trigonal magnesium alanate [P-3m1, trigonal], two-dimensional structure, 2-layer-thick film by PBE+D3(BJ) -> electron affinity 3.20 eV
cubic iridium monosilicide(001) surface [P2<sub>1</sub>3, cubic], 4.7 Å thin film by DFT (PBEsol) -> electron affinity 4.84 eV
monoclinic Hf<sub>3</sub>S<sub>4</sub>Se<sub>2</sub> [Cm, monoclinic], two-dimensional structure, 1 layer thick by DFT (r2SCAN) -> electron affinity 5.01 eV
orthorhombic AlGa<sub>2</sub>Sb<sub>3</sub>(100) surface [Imm2, orthorhombic], 8.7 Å thin film by hybrid DFT (HSE06) -> electron affinity 3.77 eV
orthorhombic O<sub>8</sub>PbSn<sub>3</sub>(010) surface [Cmmm, orthorhombic], 10.3 Å thin film by DFT (PBEsol) -> electron affinity 6.90 eV
monoclinic AsFe<sub>2</sub>S<sub>2</sub>Sb(010) surface [Pc, monoclinic], 5.8 Å thin film by DFT (PBE) (remark: doubtful) -> electron affinity 4.53 eV
MgZn4S5, (11-20) film, about 8 Å thick (on the ordered crystal's own axes), with Te for the outermost S by DFT (r2SCAN) -> electron affinity 3.10 eV
tetragonal ordered Cd<sub>0.2</sub>Hg<sub>0.8</sub>Te(100) surface [I-4m2, tetragonal], 9.4 Å thin film by DFT (PBE) -> electron affinity 4.36 eV
zinc-blende CuCl [F-43m], (110) surface, 9.6 Å film by DFT (PBE) -> electron affinity 4.14 eV
orthorhombic hafnium nitride chloride [Pmmn, orthorhombic], two-dimensional structure, 1 layer thick by HSE03 -> electron affinity 3.70 eV
Ga2Al3As4Sb [R3m], (11-20) surface, 8.3 Å film by DFT (LDA) -> electron affinity 4.35 eV
trigonal ordered InP<sub>0.5</sub>As<sub>0.5</sub>(11-20) surface [P3m1, trigonal], 6.4 Å thin film by WC -> electron affinity 4.16 eV
NaLuS2 [R-3m], (11-20) surface, 3.8 Å film by DFT (LDA) -> electron affinity 3.00 eV
ferroelectric lithium tantalate(11-20) surface, 10.3 Å thin film by DFT (PBEsol) -> electron affinity 3.25 eV
GaAlO3, (100) film, about 12 Å thick (on the ordered crystal's own axes), with In for the outermost Al by DFT (PBE) -> electron affinity 4.33 eV
orthorhombic antimony selenide [Pnma, orthorhombic], two-dimensional structure, 1 layer thick by rev-vdW-DF2 -> electron affinity 4.71 eV [experiment: Sb2Se3 (Pnma): electron affinity 4.15 eV]
wurtzite ZnSe [P63mc], (10-10) surface, 3.5 Å film by DFT (r2SCAN) -> electron affinity 3.16 eV [experiment: ZnSe (F-43m): electron affinity 3.9 eV]
ScAlN2 [P4/mmm], (110) surface, 6.5 Å film by DFT (PBEsol) -> electron affinity 2.49 eV
tetragonal ordered CsBr<sub>0.5</sub>I<sub>0.5</sub>(110) surface [P4/mmm, tetragonal], 6.2 Å thin film by DFT (PBE) -> electron affinity 1.44 eV
ordered In<sub>0.75</sub>Ga<sub>0.25</sub>Se, two-dimensional structure by DFT (PBEsol) (remark: doubtful) -> electron affinity 4.27 eV
WS2 [P63/mmc], sheet, 2 layers by DFT (LDA) -> electron affinity 3.82 eV [experiment: WS2 (R3m): electron affinity 3.62 eV (film, 1 layer, inverse photoemission with UPS)]
cubic indium nitride(110) surface [F-43m, cubic], 8.8 Å thin film by DFT (PBEsol) -> electron affinity 4.82 eV [experiment: InN (P63mc): electron affinity 5.7 eV]
antifluorite magnesium germanide(111) surface, 7.4 Å thin film by PW91 -> electron affinity 2.71 eV
PbSnTe2 [C2/m], (010) surface, 4.6 Å film by r2SCAN+rVV10 -> electron affinity 3.67 eV
tetragonal ordered GaAs<sub>0.2</sub>Sb<sub>0.8</sub>(100) surface [I-4m2, tetragonal], 4.3 Å thin film by DFT (PBE) -> electron affinity 4.11 eV
chalcopyrite copper aluminum diselenide(110) surface, 10.0 Å thin film by RPBE -> electron affinity 3.88 eV
trigonal ordered GaAs<sub>0.5</sub>Sb<sub>0.5</sub>(11-20) surface [P3m1, trigonal], 4.2 Å thin film by DFT (PBEsol) -> electron affinity 3.83 eV
HfSSe, neutral selenium on the sulfur site (site 1 of 3) in a sheet, simulation box of 27 atoms by hybrid DFT (HSE06) -> electron affinity 4.74 eV
cubic cadmium oxide(110) surface [F-43m, cubic], 7.1 Å thin film by DFT (LDA) -> electron affinity 5.50 eV
HfSiC2 [R3m], (11-20) surface, 6.6 Å film by HSE06@PBE -> electron affinity 2.58 eV
trigonal ordered AlP<sub>0.5</sub>Sb<sub>0.5</sub>(11-20) surface [P3m1, trigonal], 10.2 Å thin film by HSE06@PBE -> electron affinity 3.69 eV
Rb2ClI [P4/mmm], (110) surface, 14.6 Å film by PBE+D3(BJ) -> electron affinity 1.66 eV